We ran PET-MAD-S 1.6 (machine-learned potential) on TiVSi4 in F222 and found that its wavenumber of the lowest-lying optical phonon at the Brillouin zone centre (negative if imaginary) is 196.5 cm-1.

We ran PET-OMat-S (machine-learned potential) on AlGa5N6 in #6 and found that its heat of formation is -0.7 eV atom⁻¹.

When magnesia in #166 (biaxially strained by +1.5% in the (0001) plane, cell otherwise fixed) is calculated with PBEsol, the mean nearest-neighbor separation is 2.126 Å, the shortest bond length from O to its first coordination sphere is 2.118 Å and the longest center-to-vertex distance in the O coordination polyhedron is 2.170 Å.

We ran r2SCAN on Fe5Ni2Pd2Pt in #99 (lattice fixed to that of Fe5Co2PtNi2) and found that its mean nearest-neighbor separation is 2.488 Å and its mean distance between the palladium site and the 12 closest atoms is 2.631 Å.

We ran rSCAN on GeSi2Ti2Zr in #65 (uniaxial [100] strain of +0.75%) and found that its DOS near EF (about ±0.2 eV) is 0.497 states/eV per atom, its energy difference ΔE with respect to the unstrained lattice is 0.460 meV per atom and its longitudinal stress in uniaxial tension (+) or compression (−) is 1.180 GPa.

We ran PBEsol on Ba3O9Sn2Ti in #123 and found that its electron effective mass m* is 0.25 m₀.

When CaO6Sr2W in #59 is calculated with PBEsol, the calculated electronic band gap is 2.8 eV. Experiment gives CaO6Sr2W (double perovskite, P21/c) a band gap of 3.51 eV (powder, optical gap quoted from earlier work).

When HfSSe in #8 is calculated with PBEsol, the mean distance between the hafnium site and the 6 closest atoms is 2.592 Å.

We ran PBE on titania in #136 (lattice fixed to that of SnO2) and found that its harmonic mean of the directional hole effective masses is 2.833 m₀, its Hill shear modulus is 65.70 GPa, its modulus of elasticity (Hill average) is 152.2 GPa, its c11 is 116.6 GPa and its c12 is 9.44 GPa. In experiments on unstrained TiO2 (anatase, I41/amd), the hole mass is 0.8 m_e (298 K). In experiments on unstrained TiO2 (rutile, P42/mnm), the Young's modulus is 283 GPa (ceramic). In experiments on unstrained TiO2 (tetragonal), the shear modulus is 113 GPa (polycrystal, 293 K).

When MoSTe in #156 is calculated with rVV10, the mean atomic volume is 22 Å3/atom.

When Zr2Cr6Fe11 in R-3m is calculated with PBE, the magnetization M is 0.9 Bohr magnetons per atom.

When BiMnNa in #129 (+0.75% (110) biaxial strain) is calculated with PET-OMat-S (machine-learned potential), the mean atomic volume is 27 Å3/atom.

We ran PBEsol on 2H-silicon carbide in #186 (initial structure: wurtzite) and found that its calculated smallest valence-to-conduction band gap at the same k-point is 3.841 eV. Measurements on SiC (3C, F-43m) find a smallest direct gap of 6.0 eV (298 K).

When BrN2PTa2 in #7 is calculated with r²SCAN+rVV10, the DOS near EF (about ±0.4 eV) is 0.368 states/eV per atom.

When Mo5W in #12 (biaxially strained by +3% in the (100) plane, cell otherwise fixed) is calculated with WC, the DOS near EF (about ±0.2 eV) is 0.612 states/eV per atom.

When S5TeZn6 in #8 (uniaxial [100] strain of +2%) is calculated with PET-OMAD-S (machine-learned potential), the mean atomic volume is 21 Å3/atom.

When barium germanate in #38 is calculated with AM05, the harmonic mean of the directional hole effective masses is 1.594 m₀, the Hill shear modulus is 33.33 GPa, the modulus of elasticity (Hill average) is 85.75 GPa, the Poisson's ratio (Voigt–Reuss–Hill average) is 0.286 and the longitudinal sound velocity vl (polycrystalline) is 4.297 km s⁻¹.

We ran PBEsol on hcp cadmium metal (-1.5% (0001) biaxial strain) (remark: doubtful: the k-mesh, or the interpolation on it, may be too coarse) and found that its DOS near EF (about ±0.2 eV) is 0.202 states/eV per atom, its average electron speed at the Fermi level is 15.00 10⁵ m/s, its energy difference ΔE with respect to the unstrained lattice is 6.789 meV per atom and its average of the two in-plane principal stresses (tension taken as positive) is -3.427 GPa.

We ran HSE06@PBE on BeS2Zn in #156 (+1.5% (0001) biaxial strain) and found that its calculated electronic band gap is 4.3 eV.

When ordered Hf0.5Ti0.5Ge in #51 (+2.4% (001) biaxial strain) is calculated with PBEsol, the longest center-to-vertex distance in the Ge coordination polyhedron is 3.014 Å and the strain perpendicular to the (001) plane is -3.495 %.

When Mg5O6Zn in #10 (uniaxial [001] strain of -2.4%) is calculated with PBE, the static dielectric constant ε0 is 12.

We ran PBE+D3(BJ) on GeSSe in #156 (lattice fixed to that of SnSSe) and found that its c11 is 1.90 GPa, its c12 is -39.23 GPa, its c13 is -19.40 GPa, its c33 is -13.01 GPa and its c44 is 2.15 GPa.

When AlAs5B4 in #42 is calculated with PBE+D3(BJ), the mean atomic volume is 16 Å3/atom.

When ordered Sn0.5Ge0.5 in #194 (under 6 GPa) is calculated with MS2, the DOS near EF (about ±0.2 eV) is 0.456 states/eV per atom, the average electron speed at the Fermi level is 11.89 10⁵ m/s and the enthalpy relative to the Pmma phase is -111.3 meV per atom.